Crystal  Space group  Case  Functional  Result  lab value
Hg2Cd2ZnTe5  I-4m2, no. 119  -  r2SCAN+rVV10  D_calc 6.63 g/cm³; formation energy with respect to competing phases 11 meV per atom; atomization energy per atom 2.20 eV atom⁻¹  -
LiAg7Cr8Hf8S32  Fmm2  -  r2SCAN  calculated band gap 1.1 eV  -
GeS2  P42/nmc, no. 137  -  HSE06+D3  formation enthalpy -0.4 eV atom⁻¹  GeS2 (phase not stated): formation enthalpy -125.4 kJ/mol (298 K)
post-perovskite CaPtO3  -  -  a hybrid's calculation of manganese's light (HSE06 ΔSCF on r2SCAN+U's structure, scaled to measurement)  photon energy of Mn(II) emission 2.175 eV  -
β-GeSe2  P21/c  orbitals: Ge Se  r2SCAN+rVV10  calculated monolayer E_g,dir − E_g 0.00 eV; ionisation energy of a free-standing layer 6.09 eV; vacuum level difference across the freestanding monolayer 0.00 eV; calculated ΔE_g (free-standing 1L − bulk) 0.33 eV; isolated-layer net areal moment density m/A 0 μB per nm²  -
ZrTi2Co3  P-3m1  -  r2SCAN  magnetization M 0.5 Bohr magnetons per atom  -
BaYZn3GaO7  P63mc, no. 186  -  HSE06  calculated E_g (direct) 4.02 eV  -
La3MgO  Pm-3m, no. 221  (1 1 1) facet  r2SCAN  specific surface energy 0.9 J m⁻²  -
Sr3Ga2O6  P21, no. 4  -  r2SCAN+rVV10  calculated E_g (direct) 3.65 eV  -
Na2CO3  C2/m, no. 12  -  r2SCAN  magnetization M 0.0 Bohr magnetons per atom  -
PbGa4O7  C2/c, no. 15  -  HSE06  calculated E_g (direct) 4.35 eV  -
CaMnZr2O6  R3, no. 146  -  r2SCAN+U  highest magnetic moment on any atom 4.25 Bohr magnetons; magnetic polarization J 0.00 T; ferromagnetic stabilization energy relative to the lowest competing magnetic order -2 meV per magnetic atom  -